Computed values

- AlAs3GaIn (space group P3m1), in the InGaAlP3 lattice: PBEsol (remark: without LO-TO splitting) maximum zone-center phonon frequency (no LO-TO splitting) 400 1/cm
- Li2CoNiO4 (space group Imma), started as Imma (form 1): PBE magnetic moment per atom 0.13 μB per atom
- Na2PtH6 (space group Fm-3m), +3% biaxial strain in the (001) plane: PET-OMat-S+D3(BJ) (machine-learned potential) strain energy Es 2.866 meV/atom, ⟨σ∥⟩ (tension positive) 1.444 GPa
- TiNbRu4Al2 (space group R-3m): PBE DOS within ~0.2 eV of EF 0.563 states/eV per atom, Hill-averaged shear modulus GH 101.8 GPa, VRH Young's modulus 264.6 GPa, elastic stiffness constant C11 355.1 GPa, elastic stiffness constant C12 152.0 GPa, elastic stiffness constant C13 151.3 GPa
- ordered Ga0.25Sc0.75N (space group P-43m): HSE06 theoretical band-gap energy 3.23 eV
- fluorite-type CoSi2 (space group Fm-3m): PBEsol density of states at the Fermi level 0.339 states/eV per atom, avg. Fermi velocity vF 7.606 10⁵ m/s, Hill-averaged shear modulus GH 73.15 GPa, VRH Young's modulus 195.0 GPa, elastic stiffness constant C11 262.0 GPa, elastic stiffness constant C12 160.8 GPa; vs measured: Young's modulus = 160 GPa, C11 = 225 GPa (single crystal, 298 K, ultrasonic), C12 = 138 GPa (single crystal, 298 K, ultrasonic)
- cesium lead chloride (space group I4/mcm): LDA mean atomic volume 32.2 A^3/atom; vs measured: CsPbCl3 (Pm-3m): volume = 35.22 Å³/atom (diffraction)
- Ga2InN3 (space group P63mc), +3% strain applied along the [11-20] axis: r2SCAN strain energy Es 7.673 meV/atom, uniaxial tensile stress (negative in compression) 6.454 GPa